DFT results

cubic PtPd₃ in #221, on the lattice of Fe3Pt by EAM (force field) -> longitudinal speed of sound in a polycrystal 6.073 km/s, transverse speed of sound in a polycrystal 2.314 km/s, elastic Debye temperature 342.0 K
zinc-blende gallium(III) phosphide in #216 by PBEsol -> longitudinal speed of sound in a polycrystal 6.135 km/s, transverse speed of sound in a polycrystal 3.585 km/s, elastic Debye temperature 435.6 K; vs experiment: longitudinal speed of sound = 6.33 km/s, transverse speed of sound = 3.75 km/s, Debye temperature = 450 K (zincblende)
B2 OsTi by PET-OMat-S (machine-learned potential) -> longitudinal speed of sound in a polycrystal 5.611 km/s, transverse speed of sound in a polycrystal 3.156 km/s, elastic Debye temperature 425.4 K
hexagonal niobium mononitride in #186 by PBE -> longitudinal speed of sound in a polycrystal 6.610 km/s, transverse speed of sound in a polycrystal 2.740 km/s, elastic Debye temperature 390.5 K; vs experiment: NbN (hexagonal epsilon-NbN, P63/mmc): longitudinal speed of sound = 8.77 km/s (ceramic, 300 K, ultrasonic interferometry), transverse speed of sound = 4.91 km/s (ceramic, 300 K, ultrasonic interferometry); NbN (phase not stated): Debye temperature = 309 K
cubic gold in #225 by EAM (force field) -> longitudinal speed of sound in a polycrystal 3.245 km/s, transverse speed of sound in a polycrystal 1.176 km/s, elastic Debye temperature 154.7 K; vs experiment: longitudinal speed of sound = 3.24 km/s (approximate), transverse speed of sound = 1200 m/s (293 K, hard drawn), Debye temperature = 175 K (from electrical resistivity)
PtTe2 in Pa-3 by PBEsol (remark: doubtful) -> longitudinal speed of sound in a polycrystal 3.962 km/s, transverse speed of sound in a polycrystal 1.941 km/s, elastic Debye temperature 223.8 K
cubic BZO by CHGNet 0.3.0 (machine-learned potential) -> longitudinal speed of sound in a polycrystal 6.362 km/s, transverse speed of sound in a polycrystal 3.404 km/s, elastic Debye temperature 454.9 K; vs experiment: Debye temperature = 544 K (from elastic constants, ultrasonic pulse echo)
γ-cuprous iodide by PBE (remark: doubtful) -> longitudinal speed of sound in a polycrystal 3.224 km/s; vs experiment: longitudinal speed of sound = 2.797 km/s (zincblende, single crystal, 300 K, Hill average of single-crystal constants, ultrasonic pulse)
cubic Ir₂Th in #227 by MACE-MPA-0 (machine-learned potential) -> longitudinal speed of sound in a polycrystal 3.905 km/s, transverse speed of sound in a polycrystal 1.607 km/s, elastic Debye temperature 202.7 K; vs experiment: Debye temperature = 230 K (calorimetric, T³ term of the low-temperature heat capacity)
fluorite-type NbH2 in Fm-3m by PET-OMat-S (machine-learned potential) -> longitudinal speed of sound in a polycrystal 6.671 km/s, transverse speed of sound in a polycrystal 3.366 km/s, elastic Debye temperature 561.8 K
cubic NiVSi in #216 by PET-OMat-S (machine-learned potential) -> longitudinal speed of sound in a polycrystal 6.751 km/s, transverse speed of sound in a polycrystal 3.600 km/s, elastic Debye temperature 501.3 K
cubic PbMg₄SiO₈ in #216 by MACE-MPA-0 (machine-learned potential) -> longitudinal speed of sound in a polycrystal 6.979 km/s, transverse speed of sound in a polycrystal 3.825 km/s, elastic Debye temperature 568.4 K
Mg3Cd in Pm-3m by CHGNet 0.3.0 (machine-learned potential) -> longitudinal speed of sound in a polycrystal 3.590 km/s, transverse speed of sound in a polycrystal 1.442 km/s, elastic Debye temperature 173.5 K; vs experiment: Mg3Cd (P63/mmc): Debye temperature = 290 K (calorimetric, low-temperature limit)
ScSi3 in Pm-3m, on the lattice of ScGa3 by LDA -> longitudinal speed of sound in a polycrystal 6.011 km/s, transverse speed of sound in a polycrystal 3.283 km/s, elastic Debye temperature 431.6 K
B1 calcia by rigid-ion Morse (force field) -> longitudinal speed of sound in a polycrystal 7.797 km/s, transverse speed of sound in a polycrystal 4.389 km/s, elastic Debye temperature 608.9 K; vs experiment: longitudinal speed of sound = 7.933 km/s (rock salt, 273 K, Hill average of single-crystal constants, ultrasonic pulse), transverse speed of sound = 4.88 km/s (rock salt, polycrystal), Debye temperature = 670 K (298 K, from elastic constants)
cubic Co₄WNb in #216 by MACE-MPA-0 (machine-learned potential) -> longitudinal speed of sound in a polycrystal 5.548 km/s, transverse speed of sound in a polycrystal 2.733 km/s, elastic Debye temperature 395.1 K
SrSi2 in P4332 by PBE -> longitudinal speed of sound in a polycrystal 5.371 km/s, transverse speed of sound in a polycrystal 2.967 km/s, elastic Debye temperature 343.4 K; vs experiment: Debye temperature = 380 K (polycrystal, from elastic constants, quoted from Hashimoto et al.)
ScN in Fm-3m, on the lattice of InN by PBEsol -> longitudinal speed of sound in a polycrystal 8.485 km/s, transverse speed of sound in a polycrystal 5.446 km/s, elastic Debye temperature 765.9 K; vs experiment: unstrained ScN (Fm-3m): Debye temperature = 721 K
alpha-chromium metal by MACE-MPA-0 (machine-learned potential) -> longitudinal speed of sound in a polycrystal 7.231 km/s, transverse speed of sound in a polycrystal 4.314 km/s, elastic Debye temperature 625.1 K; vs experiment: longitudinal speed of sound = 6608 m/s (293 K), transverse speed of sound = 3.98 km/s (A2 (bcc), 323 K), Debye temperature = 600 K (calorimetric)
cubic TaLaBa₂O₆ in #225 by PET-MAD-S 1.6 (machine-learned potential) -> longitudinal speed of sound in a polycrystal 5.247 km/s, transverse speed of sound in a polycrystal 2.719 km/s, elastic Debye temperature 357.0 K
cubic ZrSrBaGeO₆ in #216 by MACE-MPA-0 (machine-learned potential) -> longitudinal speed of sound in a polycrystal 6.767 km/s, transverse speed of sound in a polycrystal 3.916 km/s, elastic Debye temperature 546.1 K
L12 yttrium trialuminide by MACE-MPA-0 (machine-learned potential) -> longitudinal speed of sound in a polycrystal 6.519 km/s, transverse speed of sound in a polycrystal 4.081 km/s, elastic Debye temperature 497.9 K
antiperovskite Sr₃NBi by PBEsol+D3(BJ) -> longitudinal speed of sound in a polycrystal 4.270 km/s, transverse speed of sound in a polycrystal 2.679 km/s, elastic Debye temperature 293.9 K
CoNiIn2 in P4/mmm by PBEsol -> longitudinal speed of sound in a polycrystal 4.699 km/s, transverse speed of sound in a polycrystal 2.362 km/s, elastic Debye temperature 321.4 K
zinc-blende CdS in F-43m by PET-OMat-S (machine-learned potential) -> longitudinal speed of sound in a polycrystal 4.133 km/s, transverse speed of sound in a polycrystal 2.011 km/s, elastic Debye temperature 226.7 K; vs experiment: CdS (P63mc): longitudinal speed of sound = 4.5 km/s (300 K), Debye temperature = 215 K (from elastic constants, low-temperature limit, T = 0); CdS (wurtzite, P63mc): transverse speed of sound = 1.84 km/s
cubic RuNbBa₂O₆ in #225 by SevenNet-l3i5 (machine-learned potential) -> longitudinal speed of sound in a polycrystal 6.219 km/s, transverse speed of sound in a polycrystal 3.255 km/s, elastic Debye temperature 450.9 K
L12 MnNi₃ in #221 by MACE-MPA-0 (machine-learned potential) -> longitudinal speed of sound in a polycrystal 6.221 km/s, transverse speed of sound in a polycrystal 3.450 km/s, elastic Debye temperature 507.8 K
cubic Ga₃Sr in #221 by PBEsol -> longitudinal speed of sound in a polycrystal 3.960 km/s, transverse speed of sound in a polycrystal 2.402 km/s, elastic Debye temperature 283.2 K
rock-salt tin monotelluride by PET-OMAD-S (machine-learned potential) -> longitudinal speed of sound in a polycrystal 3.313 km/s, transverse speed of sound in a polycrystal 1.813 km/s, elastic Debye temperature 191.7 K; vs experiment: longitudinal speed of sound = 3.23 km/s (298 K), transverse speed of sound = 1750 m/s (ultrasonic pulse echo), Debye temperature = 132 K (cubic)
BaSrZr2O6 in Fm-3m by MACE-MPA-0 (machine-learned potential) -> longitudinal speed of sound in a polycrystal 6.968 km/s, transverse speed of sound in a polycrystal 3.958 km/s, elastic Debye temperature 530.0 K
cubic InTa₄Te₄Se₄ in #216 by MACE-MPA-0 (machine-learned potential) -> longitudinal speed of sound in a polycrystal 3.095 km/s, transverse speed of sound in a polycrystal 1.461 km/s, elastic Debye temperature 163.6 K
cubic NbSrO₃ by PBE -> longitudinal speed of sound in a polycrystal 7.212 km/s, transverse speed of sound in a polycrystal 3.949 km/s, elastic Debye temperature 551.8 K